Calculated properties

When GeHfO$_7$Y$_2$ in Cm is calculated with r2SCAN, the V/N is 12.4 A^3/atom.
We ran r2SCAN on FeB-type HfSi (-1% strain applied along the [100] axis) and found that its V/N is 16.8 A^3/atom. In the lab, unstrained HfSi (Pnma) shows a volume of 16.97 Å³/atom (diffraction).